First-principles data

AlCu (Pmmn), under biaxial strain of +2.4% in the (010) plane by EAM (force field) (remark: doubtful: it relaxed to a cell whose proportions differ from the given one's by over 8%) -> atomic volume 15 Å3/atom [measured: unstrained AlCu (C2/m): volume 14.03 Å³/atom (diffraction)]
Ba2PbZr3O9 (P4/mmm), at 7.5 GPa by PBEsol -> atomic volume 14 Å3/atom
CoCuAl$_2$ (P4/mmm), uniaxially strained by -3% along [001] by MACE-MPA-0 (machine-learned potential) -> atomic volume 12 Å3/atom
Sb2FeGaO6 (R3) by PBE -> atomic volume 13 Å3/atom
CoFe (Cmmm) by MEAM (force field) -> atomic volume 11 Å3/atom [measured: CoFe (Pm-3m): volume 11.66 Å³/atom (diffraction)]
RbNaLi$_2$Cl$_6$ (Pmm2), under 4.5 GPa pressure by PBE+D3 -> atomic volume 20 Å3/atom
HfPtSi (F-43m) by MACE-MPA-0 (machine-learned potential) -> atomic volume 19 Å3/atom [measured: HfPtSi (Pnma): volume 15.91 Å³/atom (diffraction)]
PbGeCS (P3m1), under biaxial strain of -1% in the (0001) plane by PBE+D3 -> atomic volume 21 Å3/atom
Ga$_5$AlN$_6$ (P3m1) by PBE -> atomic volume 12 Å3/atom
GaAlB$_2$N$_4$ (Amm2), uniaxially strained by +2% along [100] by vdW-DF-cx -> atomic volume 8 Å3/atom
Hf$_{2}$SrBaO$_{6}$ (P4/mmm), at 3 GPa by TPSS -> atomic volume 14 Å3/atom
CrMn$_2$Te$_3$ (C2/m) by MACE-MPA-0 (machine-learned potential) -> atomic volume 24 Å3/atom
Bi2SbTe3 (P-3m1) by PBEsol -> atomic volume 31 Å3/atom
Rb2NaBiF6 (P4/mmm, #123) by PBE+D4 -> atomic volume 20 Å3/atom [measured: Rb2NaBiF6 (Fm-3m): volume 18.24 Å³/atom (diffraction)]
MgPr$_4$Ni (F-43m) by PBE -> atomic volume 29 Å3/atom
La2FeVO6 (P4/mmm) by MACE-MPA-0 (machine-learned potential) -> atomic volume 12 Å3/atom
Ta$_3$W$_5$ (Pmmm) by r2SCAN -> atomic volume 17 Å3/atom
AgSbTi$_2$O$_6$ (R3) by MACE-MPA-0 (machine-learned potential) -> atomic volume 14 Å3/atom
InNaO (P4/mmm), under biaxial strain of +1.5% in the (110) plane by PBE -> atomic volume 18 Å3/atom
Ga$_3$N$_2$Sb (P3m1) by rev-vdW-DF2 -> atomic volume 17 Å3/atom
BaCaTi$_2$O$_6$ (Fm-3m), under biaxial strain of +2% in the (110) plane by rigid-ion Morse (force field) -> atomic volume 13 Å3/atom
Y$_2$AlSi$_2$ (Immm), under biaxial strain of +0.75% in the (001) plane by PBEsol -> atomic volume 20 Å3/atom [measured: unstrained Y2AlSi2 (Immm): volume 20.17 Å³/atom (diffraction)]
Na2CoSnO4 (C2/m), +2% biaxial strain in the (001) plane by PBE -> atomic volume 12 Å3/atom
Si2GeO6 (C222), at 20 GPa by rigid-ion Morse (force field) -> atomic volume 10 Å3/atom